Calculated properties

| Crystal | Symmetry | System | Functional | Remark | Cell volume per atom [Å^3/atom] | measured |
|---|---|---|---|---|---|---|
| titanium platinum germanide (TiPtGe) | P4/nmm, #129 | - | PET-OMat-S (machine-learned potential) | - | 19 | - |
| copper gallium telluride (CuGa₂Te₄) | P4̄2m, #111 | - | HSE | - | 30 | - |
| PdCoFe₄ intermetallic | P4/mmm, #123 | - | SevenNet-l3i5 (machine-learned potential) | doubtful: it relaxed to a cell whose proportions differ from the given one's by over 8% | 12 | - |
| MgHfPd₂ intermetallic | Cmmm, #65 | - | GGA-PBEsol | - | 17 | - |
| SiGe₃ | Imm2, #44 | - | r²SCAN+rVV10 | - | 22 | - |
| indium gallium aluminum phosphide (In₅GaAlP₇) | R3m, #160 | - | PET-OMat-S (machine-learned potential) | - | 25 | - |
| CO₂ | R3̄m, #166 | - | r²SCAN+D3(BJ) | doubtful: two programs disagree under rVV10 | 14 | CO2 (Pa-3): volume = 14.82 Å³/atom (150 K, diffraction) |
| MnHg3Se4 | P-43m | +1% biaxial strain in the (111) plane | DFT-LDA | - | 27 | - |